Calculated properties

According to DFT-PBEsol, alpha-yttrium trialuminide has a unit-cell parameter a of 6.230 Å, a c-axis length of 4.565 Å, a mass density of 3.675 g/cm³ and an average nearest-neighbor distance ⟨d$_{NN}$⟩ of 2.828 Å. Measurements on it find a = 6.276, c = 4.582 Å (Ni3Sn type, single crystal, X-ray diffraction). Measurements on YAl3 (hexagonal, high-temperature) find a density of 3.6 g/cm³.
At the DFT-PBE level, monoclinic Ti$_{3}$W$_{9}$Al$_{4}$ [No. 5] ((001) in-plane biaxial strain of +0.8%) shows a unit-cell parameter a of 7.140 Å, a length of lattice vector b of 7.161 Å, a c-axis length of 9.946 Å, a mass density of 12.45 g/cm³, an average nearest-neighbor distance ⟨d$_{NN}$⟩ of 2.569 Å and a shortest bond length from Ti to its first coordination sphere of 2.452 Å.
According to r²SCAN+D3(BJ), monoclinic MgSn$_{5}$O$_{6}$ [No. 6] has a unit-cell parameter a of 5.769 Å, a length of lattice vector b of 3.177 Å, a c-axis length of 12.09 Å, a mass density of 5.463 g/cm³, an average nearest-neighbor distance ⟨d$_{NN}$⟩ of 2.074 Å and a β angle of the conventional unit cell of 101.6 degrees.
According to DFT-PBE, monoclinic Ti$_{3}$VB$_{4}$ [No. 6] ((001) in-plane biaxial strain of +1%) has a unit-cell parameter a of 4.554 Å, a length of lattice vector b of 3.054 Å, a c-axis length of 5.984 Å, a mass density of 4.745 g/cm³, an average nearest-neighbor distance ⟨d$_{NN}$⟩ of 2.067 Å and a shortest bond length from V to its first coordination sphere of 2.289 Å.
At the DFT-PBEsol level, orthorhombic TaNbN$_{2}$ [No. 44] ((001) in-plane biaxial strain of -1.5%) shows a unit-cell parameter a of 2.842 Å, a length of lattice vector b of 2.843 Å, a c-axis length of 10.29 Å, a mass density of 12.06 g/cm³, an average nearest-neighbor distance ⟨d$_{NN}$⟩ of 2.181 Å and a shortest bond length from Nb to its first coordination sphere of 2.185 Å.
According to DFT-PBEsol, rhombohedral Ge$_{3}$Si [No. 160] ((0001) in-plane biaxial strain of -1.5%) has a unit-cell parameter a of 3.903 Å, a c-axis length of 19.52 Å, a mass density of 4.759 g/cm³, an average nearest-neighbor distance ⟨d$_{NN}$⟩ of 2.397 Å, a shortest bond length from Si to its first coordination sphere of 2.391 Å and a maximum distance from Si to its first-shell neighbors of 2.394 Å.
At the DFT-PBEsol level, trigonal Ga$_{3}$As$_{2}$Sb [No. 156] shows a unit-cell parameter a of 4.116 Å, a c-axis length of 10.09 Å, a mass density of 5.395 g/cm³ and an average nearest-neighbor distance ⟨d$_{NN}$⟩ of 2.481 Å.
At the r²SCAN+D3(BJ) level, orthorhombic selenium [No. 51] ((001) in-plane biaxial strain of -3%) shows a unit-cell parameter a of 8.035 Å, a length of lattice vector b of 2.619 Å, a c-axis length of 4.370 Å, a mass density of 5.704 g/cm³, an average nearest-neighbor distance ⟨d$_{NN}$⟩ of 2.606 Å and a shortest bond length from Se to its first coordination sphere of 2.606 Å. In the lab, unstrained Se (P3121) shows a density of 4.809 g/cm³ (299 K).
At the DFT (r2SCAN) level, orthorhombic NbAl [No. 65] shows a unit-cell parameter a of 3.732 Å, a length of lattice vector b of 4.225 Å, a c-axis length of 4.224 Å, a mass density of 5.979 g/cm³ and an average nearest-neighbor distance ⟨d$_{NN}$⟩ of 2.818 Å.
According to DFT-PBE, InGaP2 [R3m] has a unit-cell parameter a of 4.052 Å, a c-axis length of 39.87 Å, a mass density of 4.331 g/cm³, an average nearest-neighbor distance ⟨d$_{NN}$⟩ of 2.446 Å, a shortest bond length from In to its first coordination sphere of 2.524 Å and a maximum distance from In to its first-shell neighbors of 2.577 Å.
At the DFT-PBEsol level, SiSe2 [P3121] shows a unit-cell parameter a of 5.968 Å, a c-axis length of 7.194 Å, a mass density of 4.176 g/cm³, an average nearest-neighbor distance ⟨d$_{NN}$⟩ of 2.304 Å, a shortest bond length from Se to its first coordination sphere of 2.304 Å and a maximum distance from Se to its first-shell neighbors of 2.308 Å. When SiSe2 (Ibam) is measured, the density is 3.65 g/cm³.
At the PBE+D3(BJ) level, 2H-tungsten diselenide shows a unit-cell parameter a of 3.281 Å, a c-axis length of 12.79 Å, a mass density of 9.522 g/cm³, an average nearest-neighbor distance ⟨d$_{NN}$⟩ of 2.536 Å, a shortest bond length from W to its first coordination sphere of 2.536 Å and a maximum distance from W to its first-shell neighbors of 2.536 Å. Experiment gives it a = 3.282, c = 12.96 Å (2H hexagonal, quoted from earlier work) and a density of 9 g/cm³ (hexagonal).
According to DFT (r2SCAN), tetragonal YInF$_{6}$ [No. 123] ((110) in-plane biaxial strain of +0.75%) has a unit-cell parameter a of 4.256 Å, a c-axis length of 8.533 Å, a mass density of 3.413 g/cm³, an average nearest-neighbor distance ⟨d$_{NN}$⟩ of 2.105 Å, a shortest bond length from In to its first coordination sphere of 2.066 Å and a maximum distance from In to its first-shell neighbors of 2.128 Å.
At the DFT-PBEsol level, rhombohedral ZrGe$_{2}$N$_{4}$ [No. 160] (-1.5% uniaxial strain parallel to [0001]) shows a unit-cell parameter a of 6.055 Å, a c-axis length of 14.85 Å, a mass density of 6.179 g/cm³, an average nearest-neighbor distance ⟨d$_{NN}$⟩ of 1.980 Å, a shortest bond length from Ge to its first coordination sphere of 1.890 Å and a maximum distance from Ge to its first-shell neighbors of 2.107 Å.
According to DFT-PBEsol, orthorhombic FeCoPdNi [No. 47] ((100) in-plane biaxial strain of -3%) has a unit-cell parameter a of 3.689 Å, a length of lattice vector b of 3.473 Å, a c-axis length of 3.581 Å, a mass density of 10.13 g/cm³, an average nearest-neighbor distance ⟨d$_{NN}$⟩ of 2.494 Å and a shortest bond length from Ni to its first coordination sphere of 2.494 Å.
At the DFT-PBE level, monoclinic MgPt$_{3}$N$_{3}$F$_{3}$ [No. 6] ((001) in-plane biaxial strain of -2%) shows a unit-cell parameter a of 6.207 Å, a length of lattice vector b of 2.959 Å, a c-axis length of 7.753 Å, a mass density of 8.701 g/cm³, an average nearest-neighbor distance ⟨d$_{NN}$⟩ of 1.914 Å and a shortest bond length from Pt to its first coordination sphere of 1.812 Å.